DFT results

InIrO$_{4}$ [P2$_{1}$/c] was studied in r2SCAN+rVV10, where its formation energy equals -1.3 eV/atom.
trimagnesium diborate [Pnnm] was studied in r2SCAN+rVV10, where its formation energy equals -2.9 eV/atom.
Within r2SCAN+D4, GeSb$_{4}$Se$_{7}$ [P$\bar{3}$m1] is found to have a formation energy of -0.3 eV/atom.
Cu$_{3}$P$_{12}$Si$_{8}$W [P1] was studied in r2SCAN, where its formation energy equals -0.2 eV/atom.
strontium metaplumbate [Pnma] was studied in r2SCAN+rVV10, where its formation energy equals -1.9 eV/atom. Measurements on SrPbO3 (Pnma) find a formation enthalpy of -949.4 kJ/mol (powder, 298.15 K, isoperibol solution calorimetry in 6M HCl).
CoErGe$_{2}$ [Cmcm] was studied in r2SCAN, where its formation energy equals -0.6 eV/atom.
Within r2SCAN, Ga$_{5}$Zr$_{3}$ [Cmcm] is found to have a formation energy of -0.7 eV/atom.
LiAu5Zn2 [Pbam] was studied in r2SCAN, where its formation energy equals -0.3 eV/atom.
Within r2SCAN+rVV10, O$_{8}$SiSn$_{6}$ [F$\bar{4}$3m] is found to have a formation energy of -1.7 eV/atom.
rubidium monouranate [I4/mmm] was studied in r2SCAN, where its formation energy equals -2.8 eV/atom. When it is measured, the formation enthalpy is -452 kcal/mol (298 K, solution-reaction calorimetry).
Cu$_{2}$Ga$_{2}$SSe$_{3}$ [C2] was studied in r2SCAN+rVV10, where its formation energy equals -0.6 eV/atom.
Within r2SCAN+rVV10, Cl$_{6}$Cs$_{2}$KSb [Fm$\bar{3}$m] is found to have a formation energy of -1.9 eV/atom.